## CdGeN2 (P3m1), (11-20) surface, 6.6 Å film
WC results
calculated minimum direct band gap: 0.283 eV

## BiIn2SbTe6 (Cm, monoclinic), 2D sheet, 1-layer
HSE06 results
remark: doubtful: the step to a band edge, which was taken from another method's bands, may not hold here
calculated minimum direct band gap: 0.402 eV

## InTe (P63/mmc, hexagonal), 2D sheet, 1-layer
PBE+D3(BJ) results
calculated minimum direct band gap: 1.655 eV
measured: InTe (P63/mmc): band gap = 1.8 eV (film, 2 layers, scanning tunnelling spectroscopy)

## TiS2 (Pca21, orthorhombic), (110) face, 12.7 Å thick film
HSE03 results
calculated minimum direct band gap: 1.238 eV

## KNa2Cl3 (Immm), (010) surface, 11.8 Å film
r²SCAN+D3(BJ) results
calculated minimum direct band gap: 5.782 eV

## CsBaI3 (Pnma, orthorhombic), (010) face, 10.5 Å thick film
PBEsol+D3(BJ) results
calculated minimum direct band gap: 3.575 eV

## Ga2Al2PAs3 (R3m, rhombohedral), (11-20) face, 9.8 Å thick film
LDA results
calculated minimum direct band gap: 1.174 eV

## Mg2CdZnO4 (R3m, rhombohedral), (11-20) face, 6.2 Å thick film
HSE06 results
calculated minimum direct band gap: 2.500 eV

## RbLaO2 (R-3m), (11-20) surface, 5.6 Å film
PBE+D3 results
calculated minimum direct band gap: 1.370 eV

## BaSrF4 (R-3m), (11-20) surface, 8.6 Å film
HSE06@PBE results
calculated minimum direct band gap: 7.449 eV

## cubic BaF2 (Fm-3m), (111) surface, 18.0 Å film
HSE06@PBE results
calculated minimum direct band gap: 8.096 eV
measured: bulk BaF2 (Fm-3m): smallest direct gap = 11.0 eV (far-UV reflectance)

## BiScSTe2 (R3m, rhombohedral)
PBEsol results
calculated minimum direct band gap: 0.632 eV

## scheelite-type ZrSiO4, (001) face, 10.5 Å thick film
PBEsol results
calculated minimum direct band gap: 4.226 eV

## BaCO3 (Pnma, orthorhombic)
HSE06@PBE results
calculated minimum direct band gap: 6.384 eV

## ordered Hg0.5Zn0.5S (P3m1, trigonal), (11-20) face, 7.9 Å thick film
HSE06@PBE results
calculated minimum direct band gap: 2.499 eV

## thortveitite-type Mg2As2O7, (110) face, 15.3 Å thick film
HSE06@PBE results
remark: doubtful: the cells may differ in a second way, such as a distortion that only some of them made, so their differences needn't come from the stated change
calculated minimum direct band gap: 5.485 eV

## wurtzite MgTe (P63mc)
HSE06 results
calculated minimum direct band gap: 3.279 eV
measured: band gap = 3.49 eV (β, wurtzite, direct)

## Ga2AlAs3 (P3m1, trigonal), (11-20) face, 8.0 Å thick film
WC results
calculated minimum direct band gap: 1.488 eV

## WSTe (R3m, rhombohedral), 2D sheet, 2 monolayers
BLYP results
calculated minimum direct band gap: 0.557 eV

## GeSb2STe3 (R3m, rhombohedral), 2D sheet, 2 monolayers
rev-vdW-DF2 results
remark: doubtful: the gap is so narrow that the bands may be crossed or inverted
calculated minimum direct band gap: 0.145 eV

## Ga4AlAs4Sb (Cm, monoclinic), (010) face, 4.1 Å thick film
PBEsol results
calculated minimum direct band gap: 1.474 eV

## low quartz (SiO2), (10-10) face, 7.2 Å thick film
r2SCAN results
calculated minimum direct band gap: 2.771 eV
measured: bulk SiO2 (P42/mnm): optical gap = 8.75 eV (single crystal, 290 K, optical absorption threshold)

## ordered SnS1.75Se0.25 (Cm, monoclinic)
HSE06@PBE results
calculated minimum direct band gap: 1.838 eV

## BiSbTe3 (R3m, rhombohedral), 2D sheet, 1-layer
PBEsol+D3(BJ) results
calculated minimum direct band gap: 1.068 eV

## KHS (P21/m, monoclinic)
HSE06 results
calculated minimum direct band gap: 4.564 eV

## CdPbSSe (R3m, rhombohedral), (11-20) face, 4.1 Å thick film
PBEsol results
calculated minimum direct band gap: 2.146 eV

## CdTe, (110) face, 9.2 Å thick film
HSE06@PBE results
calculated minimum direct band gap: 2.170 eV
measured: bulk CdTe (F-43m): band gap = 1.5 eV (bulk)

## diamond cubic Si (Fd-3m), (001) surface, 13.6 Å film, hydrogen-capped
HSE06 results
calculated minimum direct band gap: 1.665 eV
measured: bulk Si (Fd-3m): smallest direct gap = 3.48 eV

## hexagonal GeO2, (10-11) face, 10.5 Å thick film
PBEsol results
calculated minimum direct band gap: 0.979 eV
measured: bulk GeO2 (hexagonal, quartz type, P3121): band gap = 6.6 eV

## rhombohedral Al4C3 (R-3m), (11-20) surface, 5.0 Å film
HSE06 results
calculated minimum direct band gap: 1.071 eV

## rock-salt RbCl
PBE0@PBE results
calculated minimum direct band gap: 7.102 eV
measured: band gap = 8.29 eV

## B2 CsBr
PBE results
calculated minimum direct band gap: 4.657 eV
measured: band gap = 7.3 eV